* RbMnF4 (space group P-1): r2SCAN+U+rVV10 V/N 14.4 A^3/atom [experimental value: RbMnF4 (P21/c): volume = 15.33 Å³/atom (293 K, diffraction)]
* cubic U₄Ru₇Sb₆ (space group #229): PBE V/N 19.6 A^3/atom